First-principles data

compound	symmetry	functional	remark	result	experiment
Cu16 Ni1 S32 Sn8 Zn7	P1	r²SCAN	-	site magnetic moment (max.) 1.25 Bohr magnetons; μ_0M 0.00 T; FM stabilisation energy against the most favourable competing order -2 meV per magnetic atom	-
Ac6 O12 Os1	R-3	r²SCAN	the magnetic order is undecided	site magnetic moment (max.) 0.91 Bohr magnetons; μ_0M 0.07 T; FM stabilisation energy against the most favourable competing order 0.0 meV per magnetic atom	-
WIn31P32	P-43m	r²SCAN+rVV10	-	site magnetic moment (max.) 0.45 Bohr magnetons; μ_0M 0.00 T; FM stabilisation energy against the most favourable competing order -2 meV per magnetic atom	-
Al2 Gd1 Ir1	Cmcm	r²SCAN	-	site magnetic moment (max.) 7.12 Bohr magnetons; μ_0M 1.14 T; Fermi-level spin polarization magnitude 16 %; FM stabilisation energy against the most favourable competing order 22 meV per magnetic atom	-
CoOs	Pmma	r²SCAN	-	site magnetic moment (max.) 1.40 Bohr magnetons; μ_0M 0.00 T; Fermi-level spin polarization magnitude 0.00 %; FM stabilisation energy against the most favourable competing order -7 meV per magnetic atom	-
CrTa2O6	P42/mnm	r²SCAN	-	site magnetic moment (max.) 2.47 Bohr magnetons; μ_0M 0.00 T; FM stabilisation energy against the most favourable competing order -18 meV per magnetic atom	-
pyrophanite (MnTiO3)	R-3	HSE	-	site magnetic moment (max.) 4.17 Bohr magnetons; μ_0M 0.00 T; FM stabilisation energy against the most favourable competing order -39 meV per magnetic atom	ordered moment 4.55 μB (for Mn, at 4.2 K, by neutron diffraction)
Al16 Fe7 Ti6	Fm-3m	r²SCAN	-	site magnetic moment (max.) 2.12 Bohr magnetons; μ_0M 0.09 T; Fermi-level spin polarization magnitude 4 %; FM stabilisation energy against the most favourable competing order -84 meV per magnetic atom	-
C2 Cr2 V1	Cmcm	r²SCAN	-	site magnetic moment (max.) 1.84 Bohr magnetons; μ_0M 0.00 T; Fermi-level spin polarization magnitude 0.00 %; FM stabilisation energy against the most favourable competing order -121 meV per magnetic atom	-
Co1 Cu5 Sc6	Immm	r²SCAN+rVV10	-	site magnetic moment (max.) 1.37 Bohr magnetons; μ_0M 0.00 T; Fermi-level spin polarization magnitude 0.00 %; FM stabilisation energy against the most favourable competing order -16 meV per magnetic atom	-
Fe1 P27 Zr26	Fm-3m	r²SCAN	-	site magnetic moment (max.) 3.23 Bohr magnetons; μ_0M 0.04 T; Fermi-level spin polarization magnitude 6 %; FM stabilisation energy against the most favourable competing order 7 meV per magnetic atom	-
Bi1 Gd1 Sr1	I4/mmm	r²SCAN+rVV10	-	site magnetic moment (max.) 7.66 Bohr magnetons; μ_0M 0.93 T; Fermi-level spin polarization magnitude 39 %; FM stabilisation energy against the most favourable competing order 8 meV per magnetic atom	-
Ba2NpMoO6	I4/m	r²SCAN	-	site magnetic moment (max.) 2.47 Bohr magnetons; μ_0M 0.00 T; FM stabilisation energy against the most favourable competing order -22 meV per magnetic atom	-
Li18 O36 Ta17 Tc1	P3m1	r²SCAN	the magnetic order is undecided	site magnetic moment (max.) 1.41 Bohr magnetons; μ_0M 0.03 T; FM stabilisation energy against the most favourable competing order 0.0 meV per magnetic atom	-
Al3 Hf2 V1	R-3m	r²SCAN	-	site magnetic moment (max.) 1.90 Bohr magnetons; μ_0M 0.00 T; Fermi-level spin polarization magnitude 0.00 %; FM stabilisation energy against the most favourable competing order -288 meV per magnetic atom	-
C4 Nb4 Ti1	I4/m	r²SCAN	the magnetic order is undecided	site magnetic moment (max.) 0.15 Bohr magnetons; μ_0M 0.00 T; Fermi-level spin polarization magnitude 0.00 %; FM stabilisation energy against the most favourable competing order -2 meV per magnetic atom	-
Cr2 O5 Ti1	Cmcm	HSE	-	site magnetic moment (max.) 2.41 Bohr magnetons; μ_0M 0.00 T; FM stabilisation energy against the most favourable competing order -1 meV per magnetic atom	-
TbTiSi	P4/nmm	r²SCAN	4f moments left out	site magnetic moment (max.) 0.69 Bohr magnetons; μ_0M 0.04 T; Fermi-level spin polarization magnitude 19 %; FM stabilisation energy against the most favourable competing order -5 meV per magnetic atom	ordered moment 8.5 μB (for Tb, 2 K, neutron powder diffraction)
B31 Cu1 N32	Imm2	r²SCAN+rVV10	-	site magnetic moment (max.) 0.68 Bohr magnetons; μ_0M 0.00 T; FM stabilisation energy against the most favourable competing order -5 meV per magnetic atom	-
Al3 Cr4 Mg4 S16 Sb1	P2/m	HSE	-	site magnetic moment (max.) 2.83 Bohr magnetons; μ_0M 0.00 T; FM stabilisation energy against the most favourable competing order -6 meV per magnetic atom	-
Sm3NiSi2	Pnma	r²SCAN	4f moments left out; the magnetic order is undecided	site magnetic moment (max.) 0.10 Bohr magnetons; μ_0M 0.08 T; Fermi-level spin polarization magnitude 42 %	-
F6 Li1 Mn1	R-3	r²SCAN+rVV10	-	site magnetic moment (max.) 1.79 Bohr magnetons; μ_0M 0.27 T; Fermi-level spin polarization magnitude 100 %; FM stabilisation energy against the most favourable competing order 12 meV per magnetic atom	-
Fe13Ti7O30	P1	r²SCAN+U	-	site magnetic moment (max.) 3.92 Bohr magnetons; μ_0M 0.27 T; FM stabilisation energy against the most favourable competing order -100 meV per magnetic atom	-
Co3 Mg2 Si1	R-3m	r²SCAN	the magnetic order is undecided	site magnetic moment (max.) 1.58 Bohr magnetons; μ_0M 0.00 T; Fermi-level spin polarization magnitude 0.00 %; FM stabilisation energy against the most favourable competing order -1 meV per magnetic atom	-